DFT results

formula, space group, case, theory, remark, volume [Å³ per atom], experiment
MnO (manganese(II) oxide), "Cmc2₁, no. 36", -, r²SCANh, doubtful: it relaxed to a cell whose proportions differ from the given one's by over 8%, 13, MnO (Fm-3m): volume = 10.98 Å³/atom (diffraction)
Ru5Cu, P-62m, -, DFT-PBEsol, -, 13, -
CdAl₂SeTe₃, "P1, no. 1", +3% strain applied along the [010] axis, DFT-PBEsol, -, 30, -
Ta₄AlW₅, "P4/mmm, no. 123", -1% (001) biaxial strain, EAM (force field), -, 17, -
CoPt₃, "R3̄m, no. 166", -, PET-OMat-S (machine-learned potential), -, 15, CoPt3 (Pm-3m): volume = 14.06 Å³/atom (diffraction)
BaCaZnIn, "F4̄3m, no. 216", -, DFT-r2SCAN, -, 32, -
BaAu₂TiTe₄, "I222, no. 23", -, DFT-HSE06, -, 34, -
Ag₂CdPbS₂Se₂, "Fmm2, no. 42", -, DFT-PBEsol, -, 26, -
Ta₃Ir, "Pm3̄n, no. 223", -, MS2, -, 17, -
D019 MoIr₃, -, -, DFT-HSE06, -, 14, volume = 14.29 Å³/atom (diffraction)
In₂Te, "Cmcm, no. 63", -, DFT-r2SCAN, -, 31, -
AuGaSSe, I212121, -, DFT-r2SCAN, -, 23, -
Y₃Rh₂Ag, "P4/mmm, no. 123", -, DFT-HSE06, -, 21, -
K₃AlP₂, "Ibam, no. 72", +1.6% (001) biaxial strain, DFT-r2SCAN, -, 30, unstrained K3AlP2 (P-1): volume = 29.67 Å³/atom (diffraction)
BaS₂ (barium disulfide), "I4/mcm, no. 140", -, DFT-PBEsol, -, 27, BaS2 (C2/c): volume = 29.04 Å³/atom (diffraction)
Ti₂Ru₃RhAl₂, "P4/mmm, no. 123", -, DFT-PBEsol, -, 14, -
Sn₃Si₅, "R3m, no. 160", -, MS1, -, 25, -
ZrTa2Hf3, P4/mmm, -, MS1, -, 20, -
TiNi₂, "Fd3̄m, no. 227", -, DFT (LDA), -, 12, -
MgGa₂Te₄, "P4̄2m, no. 111", -, PET-OMat-S (machine-learned potential), -, 33, -
Heusler TaCo₂Al, -, -2.25% strain applied along the [110] axis, SevenNet-0 (machine-learned potential), -, 13, -
β-strontium cyanamide, -, -, DFT (LDA), -, 16, "volume = 17.12 Å³/atom (293 K, diffraction)"
Rb₂Sn₂PSb, "P3m1, no. 156", -, DFT (LDA), -, 33, -
CoNi₂Ga, "P4/mmm, no. 123", -, r²SCAN+rVV10, -, 11, -
HfZn₃, "Pm3̄m, no. 221", -, DFT-PBEsol, -, 16, -
La₃Au₃Sb₂AsH₃, "R3, no. 146", -, PET-MAD-S 1.6 (machine-learned potential), -, 20, -
MoAl, "Fd3̄m, no. 227", -, r²SCAN+D3(BJ)-ATM, -, 15, -
Fe₃Cu, "P6₃/mmc, no. 194", -, DFT-r2SCAN, -, 12, -
Au₂AgAl, "P4/mmm, no. 123", -, DFT-PBEsol, -, 16, -
CdAg₅, "P4/mmm, no. 123", -, DFT (LDA), -, 17, -
Ni₆Cu₂C, "Fm3̄m, no. 225", -, HSEsol, -, 10, -
Ti₈CO, "Fm3̄m, no. 225", -, HSEsol, -, 14, -